Simulation summary

compound & symmetry & case & measured & theory & GGA-PBEsol atomic volume [Å3/atom] & E_f (PBEsol) [eV atom⁻¹] \\
\hline
LaB3O6 & C2/c & compare: structure & volume = 10.53 Å³/atom (diffraction) & PBEsol & 10.43 & -2.826 \\
CdCN2 & R-3m & compare: mixture & volume = 13.10 Å³/atom (diffraction) & PBEsol & 13.02 & 0.068 \\
Sn5Ca2Sb & P4/mmm & compare: mixture & - & PBEsol & 25.88 & -0.447 \\
MgTiO5PF & P2_12_12_1 & compare: mixture & - & PBEsol & 10.72 & -2.820 \\
RhRu3B6 & P-6m2 & compare: mixture & - & PBEsol & 9.29 & -0.330 \\
LiSn3 & F-43m & compare: mixture & - & PBEsol & 28.46 & -0.104 \\
ThC4 & C2/m & compare: mixture & - & PBEsol & 11.88 & -0.105 \\
YbMgC2O6 & R-3 & compare: mixture & - & PBEsol & 10.69 & -2.174 \\